Task: estimate the DFT (LDA) result for a two-dimensional crystal of MoTe2 (molybdenum ditelluride) (-2.4% biaxial strain in its plane).
Answer: calculated electronic band gap 1.04 eV

Q: What does HSE06@PBE give for Cd8SSe7 (Pm)?
A: The calculated electronic band gap is 1.57 eV.

Q: What does GFN1-xTB (tight binding) give for a two-dimensional crystal of Mo2ReS8W (+2.4% biaxial strain in its plane)?
A: The calculated electronic band gap is 0.00 eV.

Task: estimate the DFT (r2SCAN) result for NaLaTa2O6 (P4/mmm).
Answer: calculated electronic band gap 0.00 eV

Task: estimate the DFT-PBE result for Tl2TaNbS5O (Pmmm) (at 2 GPa).
Answer: calculated electronic band gap 0.00 eV

Q: What does HSE06@PBE give for K4BeP2 (R-3m)?
A: The calculated electronic band gap is 1.90 eV.

Q: What does HSE06@PBE give for Al3BN4 (P-43m)?
A: The calculated electronic band gap is 4.65 eV.

Q: What does DFT (r2SCAN) give for γ-germanium nitride (+1.5% biaxial strain in the (001) plane)?
A: The calculated electronic band gap is 2.42 eV.

Task: estimate the HSEsol result for spinel MgO4Ti2 (-1% biaxial strain in the (001) plane).
Answer: calculated electronic band gap 0.00 eV

Q: What does HSE06@PBE give for hexagonal MoS4Sn (P-6m2) (+4.5% uniaxial strain along [0001], other dimensions held)?
A: The calculated electronic band gap is 0.44 eV.

Q: What does DFT-PBEsol give for trigonal CaLa2Zr (P-3m1)?
A: The calculated electronic band gap is 0.00 eV.

Q: What does PBE0@PBE give for GaAlAs2 (Cm) (+1% biaxial strain in the (001) plane)?
A: The calculated electronic band gap is 2.11 eV.

Task: estimate the DFT-PBE result for hexagonal Fe2Pd (P-6m2).
Answer: calculated electronic band gap 0.00 eV

Task: estimate the hybrid DFT (HSE06) result for gray arsenic (R-3m) (remark: doubtful: the step to a band edge, which was taken from another method's bands, may not hold here).
Answer: calculated electronic band gap 0.00 eV
Experiment gives As (grey amorphous) a band gap of 1.2 eV (300 K).

Q: What does hybrid DFT (HSE06) give for trigonal Pb2SeSnTe2 (P3m1)?
A: The calculated electronic band gap is 0.69 eV.

Q: What does HSE06@PBE give for ferroelectric lithium tantalate (+0.8% uniaxial strain along [0001])?
A: The calculated electronic band gap is 5.69 eV.
Measurements on unstrained LiTaO3 (R3c) find a band gap of 4.7 eV.

Task: estimate the DFT-PBE result for hexagonal MgO3Zn2 (P63mc).
Answer: calculated electronic band gap 1.34 eV
In experiments on MgO3Zn2 (alloy, P63mc), the band gap is 3.99 eV (film, optical transmission).

Task: estimate the DFT-PBEsol result for rhombohedral MnTiO3 (manganese titanate) (R3c) (at 2.5 GPa).
Answer: calculated electronic band gap 0.49 eV

Q: What does DFT-PBE give for Pb2SnTiO6 (P4mm) (-1% uniaxial strain along [100])?
A: The calculated electronic band gap is 2.24 eV.

Q: What does DFT (LDA) give for hexagonal AlB2N2P (P-6m2) (remark: doubtful: the gap is so narrow that the bands may be crossed or inverted)?
A: The calculated electronic band gap is 0.04 eV.

Task: estimate the HSE06@PBE result for monoclinic GeO4Si (P21) (+1.6% biaxial strain in the (001) plane, other dimensions held).
Answer: calculated electronic band gap 6.07 eV

Q: What does PBE0@PBE give for Bi2O3 (P-3m1) (at 4.5 GPa)?
A: The calculated electronic band gap is 2.67 eV.
Measurements on Bi2O3 (α, monoclinic, P21/c) at ambient pressure find a band gap of 2.85 eV.

Q: What does DFT-PBEsol give for tetragonal NbO6Pb2Ru (I4/m)?
A: The calculated electronic band gap is 0.00 eV.

Task: estimate the GW (G0W0 from PBE) result for monoclinic silver carbonate (-2.4% uniaxial strain along [010]).
Answer: calculated electronic band gap 1.80 eV
As measured, unstrained Ag2CO3 (monoclinic, P21/m) has a band gap of 2.5 eV.

Q: What does HSE06@PBE give for rhombohedral As2CdK4 (R-3m) (on the lattice of K4ZnAs2)?
A: The calculated electronic band gap is 1.36 eV.

Task: estimate the DFT-PBE result for trigonal BHf4NS2 (P-3m1) (on the lattice of Ti4BNS2).
Answer: calculated electronic band gap 0.00 eV

Task: estimate the hybrid DFT (HSE06) result for monoclinic CrLi2O4V (C2/m) (+3% uniaxial strain along [001]).
Answer: calculated electronic band gap 2.64 eV

Q: What does rev-vdW-DF2 give for trigonal AsCdClPb (P3m1)?
A: The calculated electronic band gap is 0.00 eV.

Q: What does HSE06@PBE give for a two-dimensional crystal of Al2GaIn3Se6 (+2.25% uniaxial strain along a shortest lattice vector, other dimensions held)?
A: The calculated electronic band gap is 2.16 eV.

Task: estimate the DFT-PBEsol result for tetragonal HgTe2Zn (P-4m2) (+1.5% biaxial strain in the (110) plane).
Answer: calculated electronic band gap 0.00 eV

Q: What does HSEsol give for tetragonal BiKO6Pb2 (I-42m)?
A: The calculated electronic band gap is 1.68 eV.

Q: What does DFT-PBEsol give for tetragonal Co3PdPt2 (P4/mmm) (-0.8% uniaxial strain along [110])?
A: The calculated electronic band gap is 0.00 eV.